Calculated properties

According to LDA, orthorhombic Si2CGe (space group Pmn21, #31) (-1.2% [010] uniaxial strain) has an electronic DOS in a window of about ±0.2 eV centered on the Fermi energy of 0.157 states/eV per atom, a strain energy per atom of 1.212 meV per atom and a σ_uniaxial (tensile > 0) of -2.156 GPa.
According to TM, tetragonal Ta4CoP (space group I422, #97) (remark: doubtful: it includes the strain energy of another functional's geometry) has a formation enthalpy of -0.6 eV per atom.
At the rVV10 level, orthorhombic LuScS2Cl2 (space group Pmm2, #25) shows a highest zone-center phonon frequency of the computed cell of 346.9 cm^-1.
At the rVV10 level, monoclinic Zr2IClBr4 (space group Pm, #6) shows a V/N of 32 Å³/atom.
At the r2SCAN+D3(BJ)-ATM level, trigonal Cs2ScLuS4 (space group P-3m1, #164) shows a V/N of 26 Å³/atom.
At the SevenNet-l3i5 (machine-learned potential) level, tetragonal Ti2CuSn (space group P4/mmm, #123) shows a bulk elastic modulus of 113 GPa.
At the optB88-vdW level, ZnSiSb2 (space group I-42d) (remark: doubtful: the gap is so narrow that the bands may be inverted) shows a hole effective mass (harmonic mean over directions) of 0.044 m_e.
At the HSE06 level, TaTiSi2C4 (space group P3m1) shows a formation enthalpy of -0.1 eV per atom.
According to HISS, tetragonal In2Ga2SbAs3 (space group P4mm, #99) has a V/N of 22 Å³/atom.
According to PBEsol, C49 titanium disilicide (biaxially strained by -1% in the (100) plane) (remark: without LO-TO splitting) has a highest optical phonon frequency at Γ of 474 cm^-1.
According to PET-OMat-S (machine-learned potential), cubic MgAuCuSn (space group F-43m, #216) has a V/N of 18 Å³/atom.
According to LDA, Pt5AlGe (space group P4/mmm) has an electronic DOS in a window of about ±0.2 eV centered on the Fermi energy of 0.447 states/eV per atom.
At the rVV10 level, NiGa2S4 (space group C2/m) (-1.5% uniaxial strain along [010]) shows a highest zone-center phonon frequency of the computed cell of 410.2 cm^-1, a largest atomic spin magnetic moment of 1.197 μB, a strain energy per atom of 1.516 meV per atom and a σ_uniaxial (tensile > 0) of -1.631 GPa.
At the PET-MAD-S 1.6 (machine-learned potential) level, KO3At (space group R3c) shows a bulk elastic modulus of 40 GPa.
At the rVV10 level, CuC2NH2I (space group P-1) shows a formation enthalpy of -0.2 eV per atom.
At the HSE06+D3(BJ) level, 1T-niobium ditelluride (remark: without LO-TO splitting) shows a highest optical phonon frequency at Γ of 283 cm^-1. In experiments on NbTe2 (monoclinic distorted 1T, C2/m), the highest zone-centre phonon is 254.1 cm⁻¹ (Raman spectroscopy).
According to SevenNet-l3i5 (machine-learned potential), monoclinic Rb2OsO2F4 (space group C2/m, #12) (under +2.25% shear between [010] and [100]) has a strain energy per atom of 0.300 meV per atom and a τ_shear of 0.246 GPa.
At the BEEF-vdW level, orthorhombic Sr2Fe3O5 (space group Cmmm, #65) (at the lattice parameters of Sr2Cu3O5) shows an electronic DOS in a window of about ±0.2 eV centered on the Fermi energy of 0.566 states/eV per atom, a spin polarization near the Fermi level of -73.51 % and a largest atomic spin magnetic moment of 3.132 μB.
At the PBEsol level, rhombohedral Mg2TiNbO6 (space group R3, #146) shows a lowest optical phonon frequency at Γ (imaginary shown as negative) of 202.2 cm^-1.
According to r2SCAN+rVV10, orthorhombic V2B3 (space group Cmcm, #63) has a V/N of 8 Å³/atom. Experiment gives V2B3 (Cmcm) a volume of 8.41 Å³/atom (diffraction).
At the r2SCAN level, tetragonal Mg2CuSn (space group P4/mmm, #123) shows a directionally averaged bare plasma frequency of 8.741 eV, a basal-plane Drude plasma energy ħω_p of 8.966 eV, a Drude plasma energy ħω_p along the c axis of 8.271 eV, a ρ × λ (directional average) of 8.815 10⁻¹⁶ Ω m², a ρλ figure of merit for basal-plane transport of 8.528 10⁻¹⁶ Ω m² and a product of resistivity and electron mean free path along the c direction of 9.453 10⁻¹⁶ Ω m².
At the AM05 level, tetragonal W2Mo2Si7Ge (space group I4mm, #107) shows a V/N of 13 Å³/atom.
According to PBEsol, monoclinic BeCuF4 (space group P21/c, #14) has a V/N of 9 Å³/atom.
At the PBEsol level, hexagonal KBeAs (space group P-6m2, #187) shows a hole effective mass (harmonic mean over directions) of 0.370 m_e, an arithmetic mean of the Voigt and Reuss shear moduli of 31.51 GPa, an aggregate Young's modulus Y (VRH) of 75.63 GPa, an elastic stiffness constant C11 of 124.6 GPa and an elastic stiffness constant C12 of 29.23 GPa.